Crystal & Space group & System & Theory & Remark & Result & lab value \\
\hline
MnFe$_{3}$Al$_{2}$ & Cmmm & - & r2SCAN meta-GGA & - & bulk elastic modulus 129 GPa & - \\
chalcopyrite CuInS2 & I-42d & - & r2SCAN meta-GGA & - & enthalpy of formation -0.64 eV atom⁻¹ & formation enthalpy = -221.7 kJ/mol \\
As$_{2}$S$_{9}$ & R32 & - & r2SCAN+rVV10 & - & smallest vertical gap to the next band up among states near the conduction band edge 0.28 eV; effective electron mass m$_{n}$* in the direction of lowest mass 1.37 m_e; heaviest principal electron mass 1.49 m_e; absolute CBM offset between spin channels 0.00 eV; energy separation to the next conduction band at the CBM 0.38 eV; smallest energy separation to the next band among states near the valence band maximum 0.15 eV & - \\
K3Au4Te4 & P63/mmc & - & r2SCAN meta-GGA & - & enthalpy of formation -0.62 eV atom⁻¹ & - \\
HfAu & Cmcm & - & r2SCAN meta-GGA & - & total magnetic moment per atom 0.00 Bohr magnetons per atom & - \\
AgZn$_{6}$AlTe$_{2}$S$_{6}$ & Cm & - & r2SCAN meta-GGA & - & enthalpy of formation -0.81 eV atom⁻¹ & - \\
CoZnB & Cmcm & - & r2SCAN meta-GGA & - & average volume per atom 9.8 Å3/atom & - \\
CoNi$_{3}$Si$_{4}$(001) slab & P2$_{1}$/m & NSP calculation & r2SCAN meta-GGA & - & surface energy γ 1.94 J/m² & - \\
UO$_{2}$(SeO$_{3}$) & P2$_{1}$/m & - & r2SCAN+D4 & - & calculated density 6.24 g/cm^3; energy above the lowest-energy combination of other phases -29 meV atom⁻¹ & - \\
GaSi$_{3}$C$_{3}$N & P6$_{3}$mc & - & r2SCAN meta-GGA & - & total magnetic moment per atom 0.00 Bohr magnetons per atom & - \\
Zn$_{3}$SeS$_{2}$ & Imm2 & - & r2SCAN meta-GGA & - & calculated density 4.56 g/cm^3; energy above the lowest-energy combination of other phases 6 meV atom⁻¹; energy of cohesion 3.07 eV atom⁻¹ & - \\
NbRu$_{2}$ & Immm & - & r2SCAN meta-GGA & - & total magnetic moment per atom 0.00 Bohr magnetons per atom & - \\
GaTiO$_{3}$F(100) slab & P4/m & - & r2SCAN meta-GGA & - & IP 7.97 eV & - \\
Sr$_{3}$PbSe$_{3}$S & Pm$\bar{3}$m & - & r2SCAN+rVV10 & - & average volume per atom 29.3 Å3/atom & - \\
MgAl$_{6}$TcSi$_{16}$O$_{40}$(O$_{2}$)$_{4}$ & P1 & - & HSE06 hybrid DFT & - & calculated band gap 2.98 eV & - \\
Ni$_{12}$GaTe$_{20}$Cl$_{3}$ & P$\bar{3}$m1 & - & vdW-DF-cx & - & enthalpy of formation -0.32 eV atom⁻¹ & - \\
ZrZn$_{2}$Al(221) slab & P4/mmm & - & r2SCAN meta-GGA & - & surface energy γ 1.85 J/m² & - \\
Ba$_{2}$P$_{7}$Br & P2$_{1}$/m & - & r2SCAN meta-GGA & - & bulk elastic modulus 31 GPa & - \\
YbMn$_{2}$AsN & Cmcm & - & r2SCAN meta-GGA & - & modulus of rigidity 55 GPa; modulus of elasticity 135 GPa & - \\
MnAuHg & I4mm & - & OFR2 & - & enthalpy of formation 0.04 eV atom⁻¹ & - \\
NaGaGeSe$_{4}$ & I$\bar{4}$ & - & HSE06 hybrid DFT & - & calculated band gap 2.99 eV & - \\
BaGd2NiO5 & Immm & - & r2SCAN meta-GGA & - & modulus of rigidity 70 GPa; modulus of elasticity 180 GPa & - \\
ThPtSn & F-43m & - & HSE06 hybrid DFT & - & calculated band gap 1.06 eV & - \\
Cu$_{4}$Pd$_{12}$S$_{7}$(111) slab & I$\bar{4}$3m & - & r2SCAN meta-GGA & on the S side of (111), with the saddle 0.31 eV below the gas & dissociative adsorption barrier of gas-phase H$_{2}$ (r2SCAN) 0 eV & - \\